Calculated properties

Calculations on In4PAs3 (space group #156) with r2SCAN (remark: doubtful: it includes the strain energy of another functional's geometry) yield an E_f of -0.38 eV/atom.
Calculations on GaAlPSb (space group Pmm2) with PBEsol yield a crystallographic density Dx of 4.264 g/cm3, a mean distance to the closest neighbouring atom of 2.462 Å, a unit cell dimension a of 4.087 Å, a b lattice parameter of 4.093 Å, a lattice constant c of 5.806 Å and a mean bond length between the P site and its 4 nearest neighbours of 2.419 Å.
Calculations on palladium(II) selenide (space group #84) (uniaxially strained by -3.6% along [110], zero transverse strain) with RPBE yield a DOS within ~0.4 eV of EF of 0.196 states/eV per atom.
Calculations on a nanosheet of molybdenum dioxide with r2SCAN yield an ionization energy of 6.89 eV.
Calculations on PdNi (space group #187) (+1.5% biaxial strain parallel to (10-10)) with SCAN (remark: doubtful: the cells may be in different spin or electronic states, so their differences needn't come from the stated change) yield a DOS within ~0.2 eV of EF of 0.958 states/eV per atom, an average Fermi velocity of 3.508 10⁵ m/s, a spin polarization around the Fermi energy of -71.24 % and a largest local spin magnetic moment μ_spin of 1.023 μ_B.
With PBEsol, we obtain for calcium nitride chloride (space group #166) (-2% axial strain in the [0001] direction) a volume per atom of 18.2 A^3/atom.
With r2SCAN, we obtain for tungsten(VI) oxide (space group #113) (remark: doubtful) an average electron effective mass of 0.37 m_e. When WO3 (P21/c) is measured, the electron mass is 0.9 m_e (298 K, approximate value).
With rev-vdW-DF2, we obtain for CdI2-type ferrous chloride (cell parameters taken from FeBr2) a mean distance to the closest neighbouring atom of 2.505 Å and a mean bond length between the Cl site and its 3 nearest neighbours of 2.505 Å.
With SCAN, we obtain for Ru2Ge (space group #194) (under 4.5 GPa pressure) a calculated band gap of 0.00 eV.
Calculations on In2AlP3 (space group #156) with GLLB-SC yield a calculated band gap of 2.10 eV.
With PBE, we obtain for zinc-blende AlAs (space group F-43m) (-2% biaxial strain in the (001) plane) a static εr of 11.4. Experiment gives unstrained AlAs (F-43m) a static permittivity of 10.06 (300 K, derived from the measured refractive index).
Calculations on In3Ga3Al2N8 (space group #8) (-1.5% biaxial strain parallel to (100)) with LDA yield a calculated lowest direct bandgap of 0.814 eV.
Calculations on Mn2Pd3Ag3 (space group #107) (+0.75% axial strain in the [001] direction) with SevenNet-l3i5 (machine-learned potential) yield an E(ε) − E(0) of 0.201 meV per atom and a σ (uniaxial, tension positive) of 0.543 GPa.
With PBE, we obtain for ZrFe2C (space group #225) (cell parameters taken from TiFe2C) a largest local spin magnetic moment μ_spin of 0.000 μ_B.
Calculations on Ti (space group R-3m) with LDA yield a DOS within ~0.4 eV of EF of 1.449 states/eV per atom.
Calculations on MoBiF (space group P-6m2) with r2SCAN yield a calculated band gap of 0.00 eV.